MgSnN2 in No. 122, uniaxial strain ∥ [100]: -2% by GLLB-SC → calculated minimum vertical band gap 2.375 eV; vs lab value: unstrained MgSnN2 (alloy, Fm-3m): band gap 2.3 eV
P in No. 38, (001) in-plane biaxial strain of -2% by revPBE0 → calculated minimum vertical band gap 2.398 eV; vs lab value: unstrained P (black phosphorus, Cmce): band gap 0.3 eV (bulk)